| Crystal | Symmetry | Case | Functional | Result | measured |
|---|---|---|---|---|---|
| MgN3NbO3Zr2 | R3 | - | DFT-r2SCAN | bulk modulus 185 GPa | - |
| CrB2 (chromium boride) | P63/mmc | - | DFT-r2SCAN | bulk modulus 243 GPa | CrB2 (P6/mmm): bulk modulus = 230 GPa (powder, high-pressure X-ray diffraction) |
| YAlMoN4 (yttrium aluminum molybdenum nitride) | I222 | - | DFT-r2SCAN | density 4.74 g/cm³; cohesive energy 5.46 eV/atom | - |
| intermetallic V3WFe8Ga4(2 1 0) surface | Pm-3m | - | DFT-r2SCAN | surface energy 2.43 J/m² | - |
| CoCuMgNiSe4 | P3m1 | - | r²SCAN+rVV10 | density 5.67 g/cm³; energy above competing phases 72 meV/atom; cohesive energy 3.88 eV/atom; states at Fermi level 0.25 per eV per atom | - |
| MgNiTi4N6 (magnesium nickel titanium nitride) | P21/m | double counting: fixed, bands: r2scan, kelvin: 600 | r²SCAN+DMFT at 600 K with a fixed double counting, paramagnetic | paramagnet's gap by DMFT 0.0 eV | - |
| Au2SbO3 | P-1 | - | PET-MAD, harmonic, on a structure that the potential relaxed and DFT didn't | lowest optical phonon at Γ (negative if imaginary) by a learned potential 5 cm⁻¹; highest phonon at Γ without the LO shift by a learned potential 845 cm⁻¹; lowest phonon among the waves that double the cell (negative if imaginary) by a learned potential -1 cm⁻¹; top of the phonon spectrum by a learned potential 877 cm⁻¹ | - |
| Cu2MnTiO6 (copper manganese titanium oxide) | P1 | - | r²SCAN+U | volume 11.8 Å³ per atom | - |
| HfCoRhSn | F-43m | - | DFT-r2SCAN | density 11.77 g/cm³; energy above competing phases 4 meV/atom; cohesive energy 5.57 eV/atom; states at Fermi level 0.15 per eV per atom | - |
| γ-Cu2O7V2 | - | - | r²SCAN+U | energy of formation -1.78 eV per atom | - |
| Ca2O4Si | P-3m1 | - | DFT-r2SCAN | volume 12.9 Å³ per atom | Ca2O4Si (P21/c): volume = 12.24 Å³/atom (diffraction) |
| SrFe2O5 (strontium iron oxide) | Pmc21 | - | r²SCAN+U | net moment 0.00 μB per atom | - |